| crystal | symmetry | theory | result | experimental value |
|---|---|---|---|---|
| Hg3Sr | P63/mmc | PBEsol with the coupling to phonons | γ 10.00 mJ/(mol K²) | - |
| BaPd2Pb2 | P4/nmm | DFT-PBEsol | ρ 10.00 g/cm3; DOS at the Fermi level 0.63 per eV per atom | - |
| Bi2SeS2 | R-3m | r²SCAN, of the electrons alone | optical anisotropy Δn 0.994; RI 3.552 | - |
| MgCs3I4Br | I4/mcm | r²SCAN+rVV10 | ρ 4.16 g/cm3; E_coh per atom 2.94 eV/atom | - |
| Y2CI | P63/mmc | DFT-PBE | formation energy -0.79 eV/atom | - |
| La3CaP2Se2 | R-3m | DFT-PBEsol | logarithmically averaged phonon energy ħω_log 18.7 meV; λep⟨(ħω)²⟩ 64 meV² | - |
| CuLi5I3Br3 | P31m | hybrid DFT (HSE06) | calculated minimum vertical gap between the valence and conduction bands 4.28 eV | - |
| cubic CsSnCl3 | Pm-3m | hybrid DFT (HSE06) | calculated minimum vertical gap between the valence and conduction bands 1.30 eV | optical gap = 2.83 eV (at room temperature, by diffuse reflectance, on a powder) |